First-principles data

formula, space group, system, method, remark, result, measured
monoclinic Zn2SO (010) surface, Cm, t_film = 5.2 Å, PBEsol, -, computed electronic band gap 2.18 eV, ZnO0.5S0.5 (alloy): band gap 2.6 eV (film)
Al2GeSiO7, Cm, "(010) surface, 7.9 Å film", PBEsol, -, surface energy γ 1.67 J/m^2, -
PdNiSi2, P21/m, "(001) surface, 11.7 Å film", PBEsol, -, mean distance to the closest neighbouring atom 2.310 Å; slab thickness d between the centres of the outermost atoms 10.46 Å; shortest interatomic distance 2.264 Å, -
monoclinic ordered Ge0.25Sn0.25Si0.5O2, P2/m, -, SevenNet-l3i5+D3(BJ) (machine-learned potential), -, formation energy -2.15 eV atom⁻¹, -
rhombohedral Ge3SiC, R3m, "Al_Si (site 1 of 2), sublattice concentration 1/8", PBEsol, doubtful, total magnetic moment per cell 0.299 Bohr magnetons; maximum site-projected spin moment 0.015 Bohr magnetons, -
monoclinic In3Al3SbP3As2, Cm, -, MACE-MPA-0+D3(BJ) (machine-learned potential), -, "VRH shear modulus G 29.47 GPa; Young's modulus E in the Hill approximation 77.89 GPa; highest phonon frequency at q = 0 for the cell used in the calculation 420.6 1/cm; ΔH_mix relative to In3Al3P4As2 (Cm) and In3Al3Sb4As2 (Cm) 6.912 meV/atom; VRH Poisson's ratio 0.321; hardness (Vickers, empirical estimate) 4.450 GPa", -
HfZrC2, P4/mmm, -, PBEsol, -, volume per atom 12.5 A^3/atom, -
W4SSe7, Pm, "neutral W vacancy (site 2 of 4), 24-atom cell, from the pure elements", rVV10, -, ΔE_f 4.10 eV, -
monoclinic AlBN2 (010) surface, Cm, t_film = 6.8 Å, PBE, -, computed E_g^dir 1.872 eV, -
orthorhombic NbTi3Si4, Pmmm, "Ti_Nb⁰, 32-atom supercell, +1% in-plane biaxial strain, (001)-oriented in the ordered crystal's frame, pure-element reservoirs", PET-MAD-S 1.6 (machine-learned potential), -, ΔE_f -0.45 eV, -
rhombohedral RuNiAl4 (11-20) surface, R-3m, t_film = 8.1 Å, PET-OMat-S (machine-learned potential), -, surface energy γ 1.37 J/m^2, -
Fe3Co2, -, "(0001) film, about 8 Å thick ({111} on the underlying cubic axes)", r2SCAN, -, net spin moment 2.46 μ_B/atom, -
HfZrO4, P21/m, "(010) surface, 7.1 Å film", PBEsol, -, surface energy γ 1.15 J/m^2, -
monoclinic NbAsP, C2/m, -, PBE, -, cell parameter a 9.127 Å; unit-cell parameter b 3.336 Å; cell length c 7.752 Å; lattice angle β of the conventional cell 118.3 °, -
quartz (SiO2), P3221, "(0001) slab, t_film = 7.3 Å", PBEsol, -, computed electronic band gap 3.62 eV, bulk SiO2 (P3221): optical gap 9.65 eV (low-loss EELS onset)
trigonal GaBN2 (11-20) surface, P3m1, t_film = 7.2 Å, PET-OMat-S (machine-learned potential), -, surface energy γ 0.51 J/m^2, -
rhombohedral ordered Na0.5Li0.5TaO3, R3, -, r2SCAN+D3(BJ), -, volume per atom 11.2 A^3/atom, -
orthorhombic Ta2WCN2 (010) surface, Amm2, t_film = 4.6 Å, PBEsol, doubtful: it includes the strain energy of another functional's geometry, surface energy γ 3.56 J/m^2, -
trigonal CoAu3Cu2Sn6 (10-10) surface, P-3m1, t_film = 3.6 Å, vdW-DF-cx, -, electronic DOS in a window of about ±0.2 eV centered on the Fermi energy 0.678 states/eV per atom, -
monoclinic PtPdTe4, P21/c, -, PBE, -, computed electronic band gap 0.00 eV, -
LiTlGe, P63mc, -, WC, -, electronic DOS in a window of about ±0.4 eV centered on the Fermi energy 0.200 states/eV per atom, -
orthorhombic Hg2ZnSeTe2, Imm2, -, PBEsol, without LO-TO splitting, highest Γ-point phonon frequency 181 1/cm, -
orthorhombic BC2N, Pmm2, "Se_B, sublattice concentration 1/8", PET-OMat-S (machine-learned potential), -, substitution energy 11.81 eV, -
rock-salt CaSe, Fm-3m, "(001) surface, 17.9 Å film", RPBE, -, IP 4.59 eV, -
B8N4As3P, R3m, -, SevenNet-0 (machine-learned potential), doubtful: it relaxed to a cell whose proportions differ from the given one's by over 8%, VRH shear modulus G 97.05 GPa; Young's modulus E in the Hill approximation 259.7 GPa; c11 433.9 GPa; c12 290.3 GPa; c13 119.2 GPa; c33 492.9 GPa, -
monoclinic ordered GaTe0.125S0.125Se0.75, Cm, -, LDA, doubtful: it includes the strain energy of another functional's geometry, formation energy -0.53 eV atom⁻¹, -
Ca6SnGeO2, Fm-3m, "Sb substituting for Ge, 1 in 4", PBEsol, doubtful, total magnetic moment per cell 0.223 Bohr magnetons; maximum site-projected spin moment 0.004 Bohr magnetons, -
monoclinic ordered Rb0.5Na0.5HO, Pm, "N_O (5-fold site), (001) biaxial strain ε_∥ = +1% (ordered-cell indexing), 1 of 12 sublattice sites", PBE, -, computed max. energy gap near E_F 1.042 eV; computed energy separation between the highest filled and lowest empty states 0.910 eV, -
monoclinic Cd2P3I (001) surface, C2/c, t_film = 11.1 Å, PBE+D3(BJ), doubtful: the gap is so narrow that the bands may be crossed or inverted, computed E_g^dir 0.179 eV, bulk Cd2P3I (Cc): band gap 1.83 eV
tetragonal CoPdGe (100) surface, P4/nmm, t_film = 7.1 Å, PBEsol, -, electronic DOS in a window of about ±0.2 eV centered on the Fermi energy 1.057 states/eV per atom; near-E_F spin polarization -59.92 %; maximum site-projected spin moment 1.025 Bohr magnetons, -
NbW2MoSe8, P-6m2, "Br substituting for Se (site 3 of 4), 1 in 24", rev-vdW-DF2, doubtful: it includes the strain energy of another functional's geometry, substitution energy 0.88 eV, -
monoclinic SnGe3Si8, Cm, -, GFN1-xTB (tight binding), -, elastic-constant Debye temperature T_D 380.5 K, -